DFT results

Formula, Space group, Method, Remark, Result, experiment
CaThSc2Si2, P4/nmm, DFT-r2SCAN, -, maximum local magnetic moment 0.49 μB; saturation magnetization 0.00 T; absolute spin polarisation at the Fermi level 0.0 %; energy of the lowest non-ferromagnetic order relative to the ferromagnetic state -9 meV per magnetic atom, -
BaCa2LaSi2, #129, DFT-PBE, -, maximum local magnetic moment 0.18 μB; saturation magnetization 0.05 T; absolute spin polarisation at the Fermi level 45 %; energy of the lowest non-ferromagnetic order relative to the ferromagnetic state 5 meV per magnetic atom, -
Ba2IrI2, #164, vdW-DF-cx, the magnetic order is undecided, maximum local magnetic moment 0.98 μB; saturation magnetization 0.06 T; absolute spin polarisation at the Fermi level 100 %; energy of the lowest non-ferromagnetic order relative to the ferromagnetic state 0.0 meV per magnetic atom, -
La2ScIn, #225, DFT-PBE, -, maximum local magnetic moment 0.32 μB; saturation magnetization 0.07 T; absolute spin polarisation at the Fermi level 30 %; energy of the lowest non-ferromagnetic order relative to the ferromagnetic state 1.7 meV per magnetic atom, -
Cu2MnAl Heusler alloy, Fm-3m, DFT-r2SCAN, -, maximum local magnetic moment 3.73 μB; saturation magnetization 0.86 T; absolute spin polarisation at the Fermi level 9 %; energy of the lowest non-ferromagnetic order relative to the ferromagnetic state 96 meV per magnetic atom, "ordered moment = 4 μB (Heusler, for Mn), saturation magnetisation = 0.912 T (0 K)"
LaGdCu4, #191, DFT-r2SCAN, -, maximum local magnetic moment 7.11 μB; saturation magnetization 0.00 T; absolute spin polarisation at the Fermi level 0.0 %; energy of the lowest non-ferromagnetic order relative to the ferromagnetic state -7 meV per magnetic atom, -
EuCu, #221, DFT-r2SCAN, -, maximum local magnetic moment 6.87 μB; saturation magnetization 1.83 T; absolute spin polarisation at the Fermi level 42 %; energy of the lowest non-ferromagnetic order relative to the ferromagnetic state 4 meV per magnetic atom, -
Co2Ni3Al4, #12, DFT-r2SCAN, -, maximum local magnetic moment 2.08 μB; saturation magnetization 0.38 T; absolute spin polarisation at the Fermi level 20 %; energy of the lowest non-ferromagnetic order relative to the ferromagnetic state 5 meV per magnetic atom, -
SrScSb, I4/mmm, r2SCAN+rVV10, the magnetic order is undecided, maximum local magnetic moment 0.50 μB; saturation magnetization 0.10 T; absolute spin polarisation at the Fermi level 49 %; energy of the lowest non-ferromagnetic order relative to the ferromagnetic state 2 meV per magnetic atom, -
U2Co3Ge, #194, DFT-r2SCAN, the magnetic order is undecided, maximum local magnetic moment 0.98 μB; saturation magnetization 0.00 T; absolute spin polarisation at the Fermi level 0.0 %, -
Mn2Co2NiSb2, #115, DFT-r2SCAN, -, maximum local magnetic moment 3.72 μB; saturation magnetization 1.13 T; absolute spin polarisation at the Fermi level 39 %; energy of the lowest non-ferromagnetic order relative to the ferromagnetic state 21 meV per magnetic atom, -
GdCo2Ge2, #139, DFT-r2SCAN, -, maximum local magnetic moment 7.13 μB; saturation magnetization 0.00 T; absolute spin polarisation at the Fermi level 0.0 %; energy of the lowest non-ferromagnetic order relative to the ferromagnetic state -26 meV per magnetic atom, -
La2GdAcO6, #6, DFT-r2SCAN, -, maximum local magnetic moment 6.85 μB; saturation magnetization 0.00 T; energy of the lowest non-ferromagnetic order relative to the ferromagnetic state -1 meV per magnetic atom, -
GdIBrCl, #36, r2SCAN+rVV10, the magnetic order is undecided, maximum local magnetic moment 6.99 μB; saturation magnetization 0.68 T; energy of the lowest non-ferromagnetic order relative to the ferromagnetic state 0.0 meV per magnetic atom, -
Ba2DyCu4O8, #65, DFT-r2SCAN, 4f moments left out, maximum local magnetic moment 0.47 μB; saturation magnetization 0.00 T; absolute spin polarisation at the Fermi level 0.0 %; energy of the lowest non-ferromagnetic order relative to the ferromagnetic state -40 meV per magnetic atom, "ordered moment = 5.9 μB (powder, for Dy, along c, saturation, neutron diffraction)"
CoNiSi, #62, DFT-r2SCAN, the magnetic order is undecided, maximum local magnetic moment 1.20 μB; saturation magnetization 0.00 T; absolute spin polarisation at the Fermi level 0.0 %; energy of the lowest non-ferromagnetic order relative to the ferromagnetic state -2 meV per magnetic atom, -
UAsS, #129, DFT-r2SCAN, the magnetic order is undecided, maximum local magnetic moment 2.39 μB; saturation magnetization 0.49 T; absolute spin polarisation at the Fermi level 72 %; energy of the lowest non-ferromagnetic order relative to the ferromagnetic state 1 meV per magnetic atom, "ordered moment = 1.2 μB (ZrSiS type, for U), saturation moment per atom = 0.39 μB (4.2 K, spontaneous moment from easy-axis magnetisation)"
GdNiGe, #62, DFT-r2SCAN, -, maximum local magnetic moment 7.07 μB; saturation magnetization 0.00 T; absolute spin polarisation at the Fermi level 0.0 %; energy of the lowest non-ferromagnetic order relative to the ferromagnetic state -6 meV per magnetic atom, -
UAsTe, #129, DFT-r2SCAN, the magnetic order is undecided, maximum local magnetic moment 2.42 μB; saturation magnetization 0.38 T; absolute spin polarisation at the Fermi level 82 %; energy of the lowest non-ferromagnetic order relative to the ferromagnetic state 1 meV per magnetic atom, "UAsTe (I4/mmm): ordered moment = 1.29 μB (for U, neutron diffraction); UAsTe (I4/mmm): saturation moment per atom = 0.43 μB (magnetization)"
AuBe5-type HfNi5, -, DFT-r2SCAN, -, maximum local magnetic moment 0.64 μB; saturation magnetization 0.24 T; absolute spin polarisation at the Fermi level 59 %; energy of the lowest non-ferromagnetic order relative to the ferromagnetic state 51 meV per magnetic atom, -
Ti3Nb7Ge6, #189, DFT-r2SCAN, the magnetic order is undecided, maximum local magnetic moment 0.34 μB; saturation magnetization 0.10 T; absolute spin polarisation at the Fermi level 10 %; energy of the lowest non-ferromagnetic order relative to the ferromagnetic state 1 meV per magnetic atom, -
L10 FePd, P4/mmm, DFT-r2SCAN, -, maximum local magnetic moment 3.26 μB; saturation magnetization 1.49 T; absolute spin polarisation at the Fermi level 59 %; energy of the lowest non-ferromagnetic order relative to the ferromagnetic state 88 meV per magnetic atom, "ordered moment = 3.01 μB (for Fe, extrapolated from room temperature to 0 K, by neutron diffraction); FePd (L1_0, P4/mmm): saturation magnetisation = 1.38 T"
TiV2Ru5Ge2, I4/mmm, DFT-r2SCAN, -, maximum local magnetic moment 1.09 μB; saturation magnetization 0.00 T; absolute spin polarisation at the Fermi level 0.0 %; energy of the lowest non-ferromagnetic order relative to the ferromagnetic state -42 meV per magnetic atom, -
Er2Ru2Tl, #65, DFT-r2SCAN, 4f moments left out; the magnetic order is undecided, maximum local magnetic moment 0.39 μB; saturation magnetization 0.09 T; absolute spin polarisation at the Fermi level 24 %; energy of the lowest non-ferromagnetic order relative to the ferromagnetic state 0.0 meV per magnetic atom, -